Simulation summary

- ordered Hf0.5Zr0.5Se2 [C2/m, No. 12], free-standing 2D crystal, 1 monolayer: rev-vdW-DF2 (remark: doubtful: it includes the strain energy of another functional's geometry) heat of formation -1.31 eV atom⁻¹
- AlGaSb2 [C222]: DFT (PBE) heat of formation 0.06 eV atom⁻¹
- HfZrS3Se [Cm, No. 8]: PET-OMat-S+D3(BJ) (machine-learned potential) heat of formation -1.60 eV atom⁻¹
- rhombohedral perovskite lanthanum aluminum oxide: r2SCAN meta-GGA (remark: doubtful: it includes the strain energy of another functional's geometry) heat of formation -3.69 eV atom⁻¹; vs experimental value: formation enthalpy -1801.6 kJ/mol (perovskite, 298 K)
- GeSnSi4N8 [Pm, No. 6]: PET-OMAD-S (machine-learned potential) heat of formation -0.73 eV atom⁻¹
- MnP-type platinum monogermanide: PET-OMAD-S (machine-learned potential) heat of formation -0.51 eV atom⁻¹; vs experimental value: formation enthalpy -90.79 kJ/mol (direct synthesis calorimetry)
- MgZnCd4O6 [C2, No. 5]: revPBE+D3(BJ) (remark: doubtful: it includes the strain energy of another functional's geometry) heat of formation -1.26 eV atom⁻¹
- YScAlInN4 [Pmm2, No. 25]: SCAN (remark: doubtful: it includes the strain energy of another functional's geometry) heat of formation -1.24 eV atom⁻¹
- Li4ZrPbO6 [C2, No. 5]: DFT (PBE) heat of formation -2.08 eV atom⁻¹
- YBiSbO4Br [I4/mmm, No. 139]: r2SCAN meta-GGA heat of formation -2.20 eV atom⁻¹
- CoIrSi2 [Pmn21, No. 31]: PBE+rVV10L heat of formation -0.61 eV atom⁻¹
- LaSO [Cmce]: BLYP+D3(BJ) (remark: doubtful: it includes the strain energy of another functional's geometry) heat of formation -3.07 eV atom⁻¹
- Li3TlTe2Se [P4/mmm]: PET-MAD-S 1.6 (machine-learned potential) heat of formation -0.68 eV atom⁻¹
- Zr3TiCo4Sb4 [P-43m]: PET-OMat-S (machine-learned potential) heat of formation -0.72 eV atom⁻¹
- InAl2Sb3 [P3m1, No. 156]: r2SCAN meta-GGA heat of formation -0.24 eV atom⁻¹
- TaW2 [Fmmm, No. 69]: MACE-MPA-0 (machine-learned potential) heat of formation -0.06 eV atom⁻¹